Computed values

Formula, Space group, System, experiment, Theory, Remark, Result
Sc3AsS2, Immm, -, -, r2SCAN, -, "London magnetic penetration depth of the defect-free crystal (r2SCAN plus any SOC correction) 44 nm; clean-limit coherence length (r2SCAN, with any SOC correction) 1039 nm; λep⟨(ħω)²⟩ in r²SCAN, including any correction for spin–orbit coupling 242 meV²; electron-phonon-coupling-weighted log-average phonon energy 21.4 meV"
Na₆CaBr₈, Fm-3m, (110) surface, -, r2SCAN, -, γ_surf 0.3 J m⁻²
padmaite (BiPdSe), -, (211) surface, -, r2SCAN+rVV10, -, γ_surf 0.9 J m⁻²
Li6Fe2O7, P21212, -, -, r2SCAN+U, -, net spin moment 0.0 μB/atom
Ti₆C₅, C2/m, -, -, r2SCAN, -, r2SCAN logarithmically averaged phonon energy ħω_log 49.2 meV; λ⟨ω²⟩ (r2SCAN) 749 meV²
Rb₂Sb₃Te₆, C2/m, -, -, r2SCAN, -, minimum over directions of the r2SCAN phonon-limited resistivity ρ at 300 K 77.55 micro-ohm cm
MgZrO3, R-3, -, -, HSE06, -, mean atomic volume 12 Å³ per atom
Mg₄ZnSe₅, R3m, -, -, ensemble Monte Carlo (on r2SCAN's valleys corrected by HSE06), still rising where the simulation ends, "electron vd,max 1.72 10⁷ cm/s"
Cu2CoSnS4, I-42m, -, -, r2SCAN, -, formation energy per atom -0.5 eV atom⁻¹
chalcopyrite ZnGeP₂, I-42d, -, bulk modulus = 79 GPa (energy-dispersive x-ray diffraction in a diamond anvil cell), "r2SCAN, Reuss's bound at 300 K", -, r2SCAN Reuss-averaged bulk modulus at 300 K 81.8 GPa
Mg2ZnP2, P3m1, "gap: G0W0, wavelength: 633, pitch: 285, height: 316", -, "r2SCAN with the gap of G0W0@r2SCAN, with independent particles", -, refractive index n of the film at 633 nm 3.24; k_film(633 nm) 0.00
Ta₄SeS, P4mm, -, -, r2SCAN+D4, -, bulk elastic modulus 83 GPa
Sc2OI3, C2/m, -, -, r2SCAN+rVV10, -, mean atomic volume 29 Å³ per atom
TiPt8, I4/mmm, -, volume = 14.96 Å³/atom (diffraction), r2SCAN, -, mean atomic volume 15 Å³ per atom
HfCu₄Cd, F-43m, -, -, r2SCAN, -, mean atomic volume 14 Å³ per atom
Ti₈ON₄, P-4m2, -, -, r2SCAN, -, bulk elastic modulus 213 GPa